First-principles data

r²SCAN+rVV10, from the optical spectrum predicts that tetragonal Sc2AgSi2 (space group P4/mbm, no. 127) has a plasma energy of the free electrons of 3.68 eV.
DFT-r2SCAN predicts that the (100) face of cubic TcNi7 (space group Fm-3m, no. 225) has a surface energy of 2.50 J/m2.
DFT-r2SCAN predicts that orthorhombic RaY2NiO5 (space group Immm, no. 71) has a shear modulus of 76 GPa and a Young's modulus of 193 GPa.
r²SCAN+rVV10 gives LiZn2InS4 (space group I-42m) a bulk modulus of 61 GPa.
DFT-HSE06 gives ZnTe (temperature: 300) a lattice thermal conductivity along c at 300 K by the Boltzmann equation in HSE06 of 17.38 W/(m K). Experimentally, it has a thermal conductivity of 18 W/(m K) (300 K).
DFT-r2SCAN predicts that scheelite-type YAsO4 (space group I41/a) has a calculated gap's slope with the logarithm of the volume of -6.09 eV, a gap's slope with pressure of 38.6 meV per GPa and a calculated least direct gap's slope with the logarithm of the volume of -6.09 eV.
DFT-r2SCAN predicts that pyrochlore Lu2Ti2O7 (space group Fd-3m, no. 227) has a magnetic moment of 0.00 μB/atom.
r²SCAN+rVV10 gives monoclinic Ba2GaGeN (space group P21/m, no. 11) a volume of 26.6 Å³/atom. Experiment gives it a volume of 26.90 Å³/atom (diffraction).
G₀W₀@r²SCAN gives hexagonal CaHf3N4 (space group P63/mmc, no. 194) a lifetime of electrons at 2 eV by G0W0 of 6.5 fs, an inelastic mean free path of electrons at 2 eV by G0W0 of 4.0 nm, an inelastic mean free path of electrons at 5 eV by G0W0 of 0.81 nm, a lifetime of holes at 2 eV by G0W0 of 4.9 fs and an inelastic mean free path of holes at 2 eV by G0W0 of 2.3 nm.
DFT-r2SCAN predicts that ScGa2 (space group Imma) has a formation energy of -0.62 eV/atom.
derived from AMSET without the carriers' screening of phonons (r²SCAN's bands fitted to HSE06's, with spin-orbit coupling), and from the phonons' Boltzmann equation (r²SCAN+rVV10) gives LiNO3 (space group R-3c) a peak figure of merit with holes at 600 K for the lattice scaled from 300 K of 0.101.
DFT-r2SCAN predicts that orthorhombic Hf4BN2 (space group Cmcm, no. 63) has a bulk modulus of 219 GPa.